We ran DFT-r2SCAN on YCuSb (space group F-43m) and found that its density is 6.83 g/cc, its atomisation energy per atom is 4.18 eV per atom and its total density of states (TDOS) at EF is 0.453 per eV per atom.
When calcium metaborate(I) is calculated with DFT-r2SCAN, the heat of formation is -2.91 eV per atom. Experiment gives it a formation enthalpy of -2077 kJ/mol (298 K).
We ran our DFT code (PBEsol) on SiO2: α-quartz with 1 C, 1 Na and 1 O added, in charge state +1, structure edc9e0 and found that its energy relative to the starting structure is 0.73 eV.
When the point defect Hᵢ in hexagonal AlBe₄Ni (space group P6₃mc) is calculated with DFT-r2SCAN, the single-atom hydrogen binding energy in the host is -1.21 eV, the V(host + one H atom) − V(host) is 4.3 Å^3 and the change in the cell's net magnetic moment due to a single hydrogen interstitial is 0.00 Bohr magnetons.
We ran Quantum ESPRESSO (PBE, equivalent core) on the HO–Si(NH)–O–Si–CN surface dimer at +1.5% strain and found that its core-level shift (CLS) of O 1s is -0.32 eV and its Si 2p CLS (right atom) is 1.62 eV.
When the monoclinic W₂CdS₇ (100) surface (space group C2) is calculated with r2SCAN+rVV10 (remark: perhaps lowered by a distortion), the surface energy γ is 0.32 J m-2.
We ran DFT-r2SCAN on hexagonal Ru₃BaSi₂ (space group P6/mmm) and found that its volume per atom is 17.4 Å³ per atom.
When the cubic CaBa (110) surface (space group Pm3̄m) is calculated with r2SCAN+rVV10, the surface energy γ is 0.44 J m-2.
When CaThSc2Si2 (space group P4/nmm) is calculated with DFT-r2SCAN (remark: the magnetic order is undecided), the min(E_non-FM) − EFM is 1 meV per magnetic atom.
When the orthorhombic lanthanum tungsten nitride (010) surface (space group Pna2₁) is calculated with r2SCAN+rVV10, the VBM depth below vacuum is 5.30 eV.
When CuScO₂ grown in a hydrogen ambient (10^−2 bar, 1100 °C, anion share 0.53, Cu share 1) with Mg at a doping level of 10^20.63 cm⁻³ and given a post-growth anneal at 775 °C is calculated with our DFT code (r2SCAN) (remark: hydrogen from H2 or its compound with the anion, whichever gives it the lower chemical potential), the acceptor level EA is 0.256 eV.
We ran DFT-HSE06 on monoclinic Cd₂K₂O₃ (space group P2₁/c) and found that its theoretical minimum direct band gap is 1.93 eV.
When the tetragonal OsTa₂ (103) surface (space group I4/mmm) is calculated with DFT-r2SCAN, the work function Φ is 4.61 eV.
We ran DFT-r2SCAN on monoclinic Cd₂PCl₂ (space group P2₁/c) and found that its density is 4.46 g/cc, its energy relative to the most stable decomposition products is 12 meV/atom and its atomisation energy per atom is 2.53 eV per atom.
We ran DFT-r2SCAN on tetragonal Sn₂ZrO₆ (space group P4₂/mnm) and found that its density is 6.33 g/cc, its energy relative to the most stable decomposition products is 47 meV/atom and its atomisation energy per atom is 5.70 eV per atom.
When tetragonal ZnPb₂Ba₂F₁₀ (space group I4/mmm) is calculated with DFT-r2SCAN, the net magnetic moment μ is 0.00 Bohr magnetons per atom.
We ran r2SCAN+U on hexagonal YFO (space group P6₃/mmc) and found that its density is 5.07 g/cc and its energy relative to the most stable decomposition products is 42 meV/atom. As measured, YFeO3 (perovskite, Pnma) has a density of 5.667 g/cm³ (from unit-cell volume).
We ran DFT-r2SCAN on tetragonal CdNd₄S₅F₄ (space group P4/nmm) and found that its volume per atom is 18.4 Å³ per atom.
We ran DFT-r2SCAN on the hexagonal AlAcSi (112̄0) surface (space group P6̄m2) and found that its work function Φ is 3.63 eV.
When the (0001) surface of Sr2LaCu4 (space group R-3m) is calculated with DFT-PBE, the work function Φ is 2.66 eV.
We ran DFT-r2SCAN on hexagonal barium magnesium orthosilicate (space group P6₃) and found that its density is 3.98 g/cc, its energy relative to the most stable decomposition products is 26 meV/atom and its atomisation energy per atom is 5.98 eV per atom.
We ran DFT-r2SCAN on hexagonal W₃V₇Si₆ (space group P6̄2m) and found that its minimum plasma frequency over all directions is 2.39 eV, its free-carrier plasma frequency along the direction where it is highest is 2.64 eV, its root-mean-square Fermi speed ⟨v_F²⟩^(1/2) is 2.59 10⁵ m/s, its resistivity–mean free path product is 22.4 10⁻¹⁶ Ω m², its resistivity–mean free path product along the most favorable axis is 21.4 10⁻¹⁶ Ω m² and its ρλ along the worst axis is 22.9 10⁻¹⁶ Ω m².
We ran r2SCAN+rVV10 on cubic VAu₃Te₄ (space group P4̄3m) and found that its heat of formation is -0.14 eV per atom.
We ran DFT-PBEsol on Bi impurity in Ag at 320 °C and +1.5 GPa (remark: positive pressure is hydrostatic tension) and found that its impurity–vacancy binding energy is 0.256 eV and its attempt frequency is 1.87 THz.
When orthorhombic NiCoP (space group Pnma) is calculated with DFT-r2SCAN, the net magnetic moment μ is 0.00 Bohr magnetons per atom.
We ran DFT-r2SCAN on monoclinic PbFe₂As₂ (space group Pm) and found that its heat of formation is -0.02 eV per atom.
When tetragonal CuAgI₂ (space group P4̄m2) is calculated with r2SCAN+rVV10, the theoretical energy band gap is 1.42 eV.
We ran DFT-r2SCAN on LaNiGaGe2 (space group Imm2) and found that its heat of formation is -0.68 eV per atom.
We ran DFT-r2SCAN on Li2Mo5Ni12 (space group Immm) and found that its net magnetic moment μ is 0.00 Bohr magnetons per atom.
We ran DFT-PBE on SrAu3Ge (space group P4/nmm) and found that its volume per atom is 22.8 Å³ per atom. Experiment gives SrAu3Ge (P4/nmm) a volume of 21.61 Å³/atom (173 K, diffraction).
We ran r2SCAN+rVV10 on triclinic Mo₂U₄Na₃CsO₂₀ (space group P1̄) and found that its net magnetic moment μ is 0.00 Bohr magnetons per atom.
We ran DFT-PBE on tetragonal Sn₃NiSr (space group I4mm) and found that its density is 6.61 g/cc, its energy relative to the most stable decomposition products is -25 meV/atom, its atomisation energy per atom is 3.61 eV per atom and its total density of states (TDOS) at EF is 0.39 per eV per atom.